DFT results

formula	space group	case	theory	remark	result	experiment
Au2MgSiTe4	I-4	-	PBE0+SOC	-	computed minimum direct band gap 1.345 eV	-
Li2ThPbSe4	P2/m, #10	-	TASK	-	computed minimum direct band gap 2.671 eV	-
Ba2Mg2SeS3	Pmm2	-	DD-r²SCANH	-	computed minimum direct band gap 3.803 eV	-
MgCd2Se3	Cmc2_1, #36	biaxial ε∥ = +2%, (001) plane	HSE	-	computed minimum direct band gap 2.087 eV; elastic strain energy 5.715 meV per atom; ⟨σ∥⟩ (tension positive) 1.602 GPa	-
stannite-type Cu2CdGeTe4	-	-	r²SCAN0	-	computed minimum direct band gap 1.439 eV	-
MgHfSiO5	C2/c, #15	-	HSE	-	computed minimum direct band gap 6.348 eV	-
LiKSO4	I-4, #82	-	HISS	-	computed minimum direct band gap 8.122 eV	-
MgYScHfO6	R3, #146	biaxial ε∥ = -3.6%, (0001) plane	DD-r²SCANH	-	computed minimum direct band gap 7.591 eV	-
Al6NP5	Pmm2	-	evGW0@PBEsol	-	computed minimum direct band gap 1.412 eV	-
GaTe	R3m, #160	-	HSE06+D3(BJ)	-	computed minimum direct band gap 1.407 eV	GaTe (P63/mmc): smallest direct gap 1.45 eV (film, optical transmission)
BeMg3Se2Te2	Pmm2	-	HSE12s	-	computed minimum direct band gap 2.887 eV	-
AsF3	Pna2_1, #33	at p = 1.5 GPa	LMBJ	-	computed minimum direct band gap 7.068 eV	-
BaCa2PAs	P4mm	-	WC	-	computed minimum direct band gap 1.782 eV	-
CaTa2O6	C2/m, #12	-	r²SCAN	-	computed minimum direct band gap 4.756 eV	-
CaSrNF	R3m, #160	-	DD-r²SCANH	-	computed minimum direct band gap 3.398 eV	-
RbBaSrO6I	R3	-	r²SCAN+D3(BJ)	doubtful	computed minimum direct band gap 2.995 eV	-
ScAlN2	R-3m	-2.4% uniaxial strain along [11-20], other dimensions held	r²SCANh	-	computed minimum direct band gap 3.728 eV	-
PoO2	Fm-3m, #225	-	HSE	-	computed minimum direct band gap 4.314 eV	-
ScAl2N3	Imm2, #44	-	TASK	-	computed minimum direct band gap 3.626 eV	-
AuSbS3	Cmc21	-	HSE06+D3(BJ)	-	computed minimum direct band gap 1.372 eV; hole effective mass (harmonic mean over directions) 0.950 mₑ	-
ScGaN2	P2/m, #10	biaxial ε∥ = -2.4%, (100) plane	HSE	-	computed minimum direct band gap 2.495 eV; elastic strain energy 19.00 meV per atom; ⟨σ∥⟩ (tension positive) -12.75 GPa	-
GaAs	P4_2/mnm, #136	(001) biaxial strain, ε∥ = +3.6%, ε⊥ = 0	GW (G0W0@HSE06)	-	computed minimum direct band gap 1.030 eV	unstrained GaAs (sphalerite, F-43m): band gap 1.42 eV (298 K)
Sr2AgAs	R-3m	-	r²SCAN	-	computed minimum direct band gap 0.747 eV	-
CaSb2O6	C2/m	on the lattice of CaV2O6	DD-RSH-CAM+SOC	-	computed minimum direct band gap 4.968 eV	-
Cd2MgTe3	Imm2	-	PBEsol+D3(BJ)	-	computed minimum direct band gap 1.095 eV	-
SnS	Cmc2_1, #36	(001) biaxial strain, ε∥ = -4.5%, ε⊥ = 0	HSE	-	computed minimum direct band gap 1.402 eV	unstrained SnS (orthorhombic, Pnma): smallest direct gap 1.3 eV (approximate)
YLuPAsO8	I-4m2	-	DD-RSH-CAM	-	computed minimum direct band gap 8.667 eV	-
CsK2AsO4	I-42m, #121	-	HSE	-	computed minimum direct band gap 5.310 eV	-
KSbTe2	P4mm	-	LDA	-	computed minimum direct band gap 0.273 eV	-
alpha-quartz SiO2	P3_221, #154	shear strain of +4.5% between the [1-100] and [0001] directions	HSE	-	computed minimum direct band gap 7.946 eV; elastic strain energy 4.733 meV per atom; shear stress τ 2.662 GPa	unstrained SiO2 (P42/mnm): optical gap 8.75 eV (single crystal, 290 K, optical absorption threshold)
InAl2P3	I-4m2, #119	uniaxially strained by +3% along [001], zero transverse strain	WC	-	computed minimum direct band gap 1.674 eV	-
Ba4Se3Te	I4/mmm, #139	uniaxially strained by +1% along [110], zero transverse strain	PBE0	-	computed minimum direct band gap 3.321 eV	-